Calculated properties

Compound & Space group & System & Method & Remark & Result & experiment \\
\hline
orthorhombic La2FeC & Immm & - & DFT-r2SCAN & - & rigidity modulus 21 GPa; modulus of elasticity in tension 54 GPa & - \\
trigonal DySnSbO6 & P312 & - & DFT-r2SCAN & 4f moments left out & magnetization M 0.0 μB per atom & - \\
cubic LiRh2Bi(110) surface & Fm-3m & - & DFT-r2SCAN & - & specific surface energy 1.0 J m⁻² & - \\
BaNi2Ge2 & I4/mmm & - & DFT-r2SCAN & - & volume 20 Å³ per atom & - \\
orthorhombic PtSi & Pnma & (101) surface, slab: large & RPBE & - & RPBE-calculated hydrogen adsorption energy ΔE_H* -0.34 eV & - \\
Cd3Se2S & Cc & - & r2SCANh & - & theoretical lowest direct bandgap 1.71 eV; ρ 5.30 g/cm^3; signed distance to the hull of all other phases (positive above) 4 meV per atom & - \\
monoclinic SnSe5 & C2/m & - & r2SCAN+rVV10 & - & volume 25 Å³ per atom & - \\
orthorhombic Hf3O3N2 & Cmcm & - & DFT-r2SCAN & - & formation energy -3.0 eV per atom & - \\
monoclinic AgC6O2N2H5S & P21/c & - & r2SCAN+D4 & - & formation energy -0.2 eV per atom & - \\
orthorhombic MgB2C2 & Cmce & - & DFT-r2SCAN & - & formation energy -0.2 eV per atom & - \\
PbO2 & Pnma & (101) surface & DFT-r2SCAN & - & VBM depth below vacuum 8.1 eV & - \\
cubic Co3Al3Si4 & Im-3m & - & DFT-r2SCAN & - & rigidity modulus 61 GPa; modulus of elasticity in tension 162 GPa & - \\
FeSc3O6 & R-3 & - & DFT-r2SCAN & the magnetic order is undecided & site magnetic moment (max.) 3.96 μ_B; magnetisation μ0M 0.00 T; min(E_non-FM) − EFM -6 meV per magnetic atom & - \\
orthorhombic copper(II) sulfide & - & - & DFT-r2SCAN & - & formation energy -0.3 eV per atom & CuS (covellite, P63/mmc): formation enthalpy -0.275 eV/atom (298.15 K) \\
tetragonal AuAlSe2 & P42/m & - & r2SCAN+rVV10 & - & rigidity modulus 9 GPa; modulus of elasticity in tension 23 GPa & - \\
tetragonal Ca2Pt7ZnP3(114) surface & I-4m2 & - & DFT-r2SCAN & - & specific surface energy 1.3 J m⁻² & - \\
cubic GeSb4Se8 & F-43m & - & r2SCAN+rVV10 & - & ρ 5.20 g/cm^3; signed distance to the hull of all other phases (positive above) 36 meV per atom; cohesive energy Ec 3.09 eV per atom & - \\
monoclinic bromotrifluoromethane & P21 & - & r2SCAN+rVV10 & - & theoretical band gap 5.3 eV & - \\
rhombohedral La3Pt2(10-11) surface & R-3 & - & DFT-r2SCAN & - & CO adsorption energy using the regularized-restored SCAN (r²SCAN) functional -2.81 eV & - \\
tetragonal Be2PbSiP4(105) surface & I-4 & - & DFT-r2SCAN & - & specific surface energy 0.9 J m⁻² & - \\
cubic ordered Mg0.25Cd0.75S & P-43m & point defect Tl_Mg & the study of a defect in DD-RSH-CAM (with r2SCAN+rVV10's lattice and size correction) & - & DD-RSH-CAM donor ionization energy 0.74 eV; EA − E_VBM of the defect (DD-RSH-CAM) 2.82 eV; DD-RSH-CAM depth of the defect's deepest level from the nearer band edge 0.74 eV & - \\
hexagonal BaMo6Te3S3 & P-6 & - & r2SCAN+rVV10 & - & rigidity modulus 25 GPa; modulus of elasticity in tension 64 GPa & - \\
monoclinic Fe4Co & C2/m & - & DFT-r2SCAN & - & volume 12 Å³ per atom & - \\
triclinic Lu2ZrO5 & P-1 & - & DFT-r2SCAN & - & magnetization M 0.0 μB per atom & - \\
rock-salt SnSb & Fm-3m & - & r2SCAN+rVV10 & - & volume 28 Å³ per atom & volume 28.79 Å³/atom (diffraction) \\
Ac5GeTe4 & I4/m & - & r2SCAN+rVV10 & - & equilibrium crystal shape (ECS) elongation 1; degree of flatness of the equilibrium particle shape 1.019; relative area of the most exposed facet family in the Wulff construction 48 %; average surface energy γ_avg of the Wulff particle 0.65 J m⁻²; energy of formation for a particle 5 nanometres in size -1.467 eV per atom; sphericity of the Wulff shape 0.85 & - \\
triclinic In24RuAs7Se24 & P1 & - & r2SCAN+rVV10 & - & ρ 5.53 g/cm^3; signed distance to the hull of all other phases (positive above) 77 meV per atom; cohesive energy Ec 3.32 eV per atom & - \\
monoclinic Na2Zn3SnP4 & Cm & - & r2SCAN+rVV10 & - & volume 20 Å³ per atom & - \\
monoclinic Ag2CdSiSe3S & Cm & point defect N_Se & a hydrogen-like model (on r2SCAN+rVV10's band mass) & a hydrogen-like estimate & acceptor level position above Ev 0.11 eV; depth of the deepest CTL from the closest band edge 0.11 eV & - \\
orthorhombic Na3AlAs2(010) surface & Ibam & - & DFT-r2SCAN & - & VBM depth below vacuum 2.9 eV & - \\
tetragonal Mn3Co4Ga(001) surface & I4/mmm & - & DFT-r2SCAN & - & H2O adsorption energy using the regularized-restored SCAN (r²SCAN) functional -0.57 eV; NH3 adsorption energy using the regularized-restored SCAN (r²SCAN) functional -0.88 eV; r2SCAN adsorption energy difference (H2O minus NH3) 0.315 eV & - \\
orthorhombic MnV2O5(023) surface & Cmcm & - & r2SCAN+U+rVV10 & - & specific surface energy 0.9 J m⁻² & - \\